Computed values

Formula  Space group  System  Method  Result  measured
cubic strontium manganese trioxide  -  -  r2SCAN+U, with HSE06's ε∞  εs 94.4  static permittivity = 110 (5 K, dielectric measurement at 1 MHz)
AlSi₄P  P3m1, trigonal  -  r2SCAN+rVV10  volume 20.3 Å^3/atom  -
copper nickel oxide CuNi₃O₄  I4/mmm, tetragonal  -  r2SCAN+U  ρ_calc 6.83 g/cm3; E_compound − E_competing phases 53 meV per atom  -
monazite-type CaSO4  P21/c  -  r2SCAN+rVV10  incompressibility 73 GPa  CaSO4 (anhydrite, Cmcm): bulk modulus = 56.1 GPa
Sc4Se3S2  C2/m  (201) surface  r2SCAN+rVV10  work function 3.81 eV  -
strontium iron sulfide SrFe₂S₃  Pmc2₁, orthorhombic  -  DFT-r2SCAN  incompressibility 38 GPa  -
WTc₃ intermetallic  P6₃/mmc, hexagonal  -  DFT-r2SCAN  computed bandgap energy 0.00 eV  -
KMgP7  P31  -  DFT-r2SCAN  volume 29.1 Å^3/atom  -
Tl₂Ta₂Si₃O₁₂  P2₁3, cubic  temperature: 300  Boltzmann equation in PBEsol  average phonon thermal conductivity at 300 K from Boltzmann transport with the PBEsol functional 0.72 W/mK; smallest principal value of the PBEsol BTE lattice thermal conductivity tensor at 300 K 0.72 W/mK; lattice thermal conductivity anisotropy κ_max/κ_min at 300 K (PBEsol, BTE) 1.00; mean frequency-normalised phonon broadening at 300 K from Boltzmann transport with the PBEsol functional 6.90 %; fraction of lattice thermal conductivity due to wave-like tunneling at 300 K from the Boltzmann transport equation with PBEsol 79.63 %  -
scandium hafnium gallium antimonide Sc₂Hf₃GaSb₃  P6₃/mcm, hexagonal  -  DFT-HSE06  computed bandgap energy 0.00 eV  -
La2NiGe6  Cmce  -  DFT-r2SCAN  magnetic moment 0.00 μB/atom  -
SnNb₂O₅F  Pmm2, orthorhombic  -  DFT-r2SCAN  shear modulus G 54 GPa; Young's modulus of elasticity 145 GPa  -
IrBe₂Al intermetallic  Fm3̄m, cubic  -  DFT-r2SCAN  volume 10.9 Å^3/atom  -
CoPN₂  Fdd2, orthorhombic  (1 1 2) face  DFT-r2SCAN  valence band maximum below the vacuum level 4.83 eV  -
Ni2InO4  Fd-3m  double counting: following, bands: r2scan, kelvin: 600, wavelength: 5000  r2SCAN+DMFT at 600 K with no U on the anions, paramagnetic, from the conductivity under 0.5 eV  effective plasma frequency ωp from the DMFT optical spectral weight below 0.5 eV 2.24 eV  -
lithium cobalt silicide LiCo₂Si  Fm3̄m, cubic  spin-orbit: if heavy  phonons alone in r2SCAN, at 300 K  electron-phonon resistivity ρe-ph at T = 300 K 3.63 μΩ-cm; electron λ_mfp (300 K, r2SCAN, any SOC correction applied) 25.8 nm  -
Be₂PO₃N  P2₁/m, monoclinic  temperature: 300  DFT-r2SCAN  r2SCAN BTE lattice thermal conductivity along c at 300 K 27.24 W/mK  -
SnBrF  P2₁/c, monoclinic  (1 0 1) face  DFT-r2SCAN  surface formation energy 0.14 J m⁻²  -
zinc tin tantalum nitride Zn₄Sn₃TaN₈  Cm, monoclinic  (6 2 3̄) face  DFT-r2SCAN  surface formation energy 0.93 J m⁻²  -
LaCuZnP2  P3m1  temperature: 900, bands: hse06, carriers: electrons, doping: 19  phonons at Γ and the response to a field (r2SCAN)  static permittivity entered in the AMSET transport calculation 25.9; effective phonon energy for polar optical scattering 32 meV  -
barium hafnium tantalum oxide Ba₂HfTaO₆  Fm3̄m, cubic  (1 1 0) face  r2SCAN+rVV10  surface formation energy 1.70 J m⁻²  -
MnFe₂GeO₆  R3, rhombohedral  -  r2SCAN+U  ρ_calc 5.49 g/cm3  -
tristrontium tungstate  Pnma, orthorhombic  -  r2SCAN+U  computed smallest valence-to-conduction band separation at the same k-point 3.71 eV  -
WPd2  Immm  -  r2SCAN, intrinsic part, bands filled at 300 K  intrinsic spin Hall conductivity calculated with r²SCAN -177 ħ/e S/cm; r2SCAN spin Hall conductivity with spin polarization parallel to the spin current 124 ħ/e S/cm  -